Calculated properties

formula  space group  case  measured  functional  remark  result
epsilon1-Cu3Ge  Pmmn  +1% biaxial strain in the (001) plane  Cu3Ge (Pmmn): a = 4.2 Å (on the paper's own axes)  r2SCAN  -  lattice constant a 4.221 Å; lattice constant b 5.288 Å; lattice constant c 4.479 Å; density 8.745 g/cm³; mean distance to the nearest neighbour 2.565 Å; shortest distance from Cu to its first shell of neighbours 2.555 Å
orthorhombic Ba₂SrTi₃O₉  Amm2, No. 38  ε_biax = -1.5% in the (010) plane  -  PBEsol  -  lattice constant a 3.876 Å; lattice constant b 16.96 Å; lattice constant c 5.553 Å; density 5.911 g/cm³; mean distance to the nearest neighbour 2.058 Å; shortest distance from Ba to its first shell of neighbours 2.715 Å
beta-MgMoO₄  C2/m, No. 12  ε_biax = -2.25% in the (001) plane  -  HSE06  -  lattice constant a 10.06 Å; lattice constant b 9.089 Å; lattice constant c 7.122 Å; density 3.919 g/cm³; mean distance to the nearest neighbour 1.792 Å; shortest distance from Mg to its first shell of neighbours 2.001 Å
tetragonal Co₃Al₂Si  P4/mmm, No. 123  nonmagnetic calculation  -  PBEsol  -  lattice constant a 2.751 Å; lattice constant c 8.699 Å; density 6.531 g/cm³; mean distance to the nearest neighbour 2.390 Å
orthorhombic W₂Mo  Cmcm, No. 63  ε_biax = +2.4% in the (001) plane  -  r2SCAN  -  lattice constant a 3.238 Å; lattice constant b 13.74 Å; lattice constant c 4.383 Å; density 15.79 g/cm³; mean distance to the nearest neighbour 2.725 Å; shortest distance from Mo to its first shell of neighbours 2.725 Å
hexagonal Ni₅Cu  P6̄m2, No. 187  -  -  PBEsol  -  lattice constant a 2.453 Å; lattice constant c 12.14 Å; density 9.367 g/cm³; mean distance to the nearest neighbour 2.451 Å; shortest distance from Cu to its first shell of neighbours 2.453 Å; longest distance from Cu to its first shell of neighbours 2.506 Å
cubic Ba₂FeBiO₆  Fm3̄m, No. 225  -  -  r2SCAN  not the ground state  lattice constant a 8.292 Å; density 7.402 g/cm³
tetragonal Co₆PtPd  P4/mmm, No. 123  uniaxially strained by +3.6% along [110]  -  PBEsol  -  lattice constant a 3.667 Å; lattice constant c 7.034 Å; density 11.51 g/cm³; mean distance to the nearest neighbour 2.538 Å; shortest distance from Pt to its first shell of neighbours 2.545 Å; longest distance from Pt to its first shell of neighbours 2.637 Å
tetragonal Mo₈Cr  I4/mmm, No. 139  ε_biax = +1% in the (001) plane  -  r2SCAN  -  lattice constant a 9.450 Å; lattice constant c 3.106 Å; density 9.813 g/cm³; mean distance to the nearest neighbour 2.691 Å; shortest distance from Mo to its first shell of neighbours 2.681 Å; longest distance from Mo to its first shell of neighbours 3.180 Å
trigonal Rb₃Cs₃Cd₆AsP₅  P31m, No. 157  uniaxially strained by -0.75% along [11̄00]  -  HSE06  -  lattice constant a 7.680 Å; lattice constant c 11.23 Å; density 4.493 g/cm³; mean distance to the nearest neighbour 2.961 Å; shortest distance from Cs to its first shell of neighbours 3.847 Å; longest distance from Cs to its first shell of neighbours 3.925 Å
monoclinic Pb₃CdSeTe₃  Cm, No. 8  -  -  r2SCAN  -  lattice constant a 14.81 Å; lattice constant b 4.442 Å; lattice constant c 7.927 Å; density 7.698 g/cm³; mean distance to the nearest neighbour 3.006 Å; β of the conventional cell 98.37 °
orthorhombic GaBN₂  Aem2, No. 39  at 2 GPa  -  r²SCAN+rVV10  -  lattice constant a 5.814 Å; lattice constant b 5.890 Å; lattice constant c 4.775 Å; density 4.409 g/cm³; mean distance to the nearest neighbour 1.550 Å; shortest distance from B to its first shell of neighbours 1.454 Å
tetragonal SnZrO₃  P4mm, No. 99  uniaxially strained by -1% along [110]  -  r2SCAN  -  lattice constant a 4.062 Å; lattice constant c 4.376 Å; density 5.933 g/cm³; shortest distance from Sn to its first shell of neighbours 2.424 Å; longest distance from Sn to its first shell of neighbours 2.424 Å
rhombohedral Fe₃Ni  R3̄m, No. 166  -  -  r2SCAN  -  lattice constant a 8.036 Å; lattice constant c 2.463 Å; density 8.181 g/cm³; mean distance to the nearest neighbour 2.461 Å; shortest distance from Ni to another atom 2.461 Å
triclinic C₁₆H₄F₁₀N₄  P1̄, No. 2  at 4 GPa  C16H4F10N4 (P-1): a = 4.881, b = 7.116, c = 10.683 Å (single crystal, 100 K, single-crystal X-ray diffraction, on the paper's own axes)  r²SCAN+D3(BJ)  -  lattice constant a 4.562 Å; lattice constant b 6.745 Å; lattice constant c 10.09 Å; density 2.377 g/cm³; mean distance to the nearest neighbour 1.277 Å; shortest distance from H to its first shell of neighbours 1.076 Å
orthorhombic CoAl₂SO₈  Cmmm, No. 65  ε_biax = +0.8% in the (001) plane  -  HSE06  -  lattice constant a 5.911 Å; lattice constant b 6.280 Å; lattice constant c 5.463 Å; density 4.471 g/cm³; mean distance to the nearest neighbour 1.716 Å; shortest distance from Al to its first shell of neighbours 1.809 Å